Calculated properties

Within PBEsol+D3, 3C-SiC in F-43m is found to have a harmonic average of the effective mass of holes over crystal directions of 0.497 m_e. Measurements on it find a hole mass of 0.45 m_e (3C).
Within PBEsol, AlGaIn2Sb4 in No. 25 is found to have a lattice parameter a of 4.476 Å, a b-axis length of 8.954 Å, a c-axis lattice parameter of 6.321 Å, a calculated density of 5.332 g/cm^3, a mean nearest-neighbour (NN) spacing of 2.707 Å and a d_min(In–first shell) of 2.800 Å.
Mo2TaC3 in No. 187 was studied in PBE, where its enthalpy of formation equals -0.20 eV atom⁻¹.
Within PBEsol, Ta4GeC3 in No. 215 is found to have a N(E) within ~0.2 eV of EF of 0.370 states/eV per atom.
MoWS2Te2 in No. 187 (under +1.8% shear between [11-20] and [1-100]) was studied in rev-vdW-DF2, where its strain energy equals 0.442 meV per atom and its τ equals 0.774 GPa.
Hf3ZrSe5Te3 in Pm (-3% biaxial strain in the (001) plane) was studied in PBE+D3(BJ), where its volume per atom equals 24.9 Å3/atom.
ZrSe2 in No. 29 was studied in GFN1-xTB (tight binding), where its calculated energy band gap equals 0.44 eV. Experimentally, ZrSe2 (P-3m1) has a band gap of 1.18 eV.
Within PBEsol, Sc2InN3 in P-3m1 is found to have a volume per atom of 11.7 Å3/atom.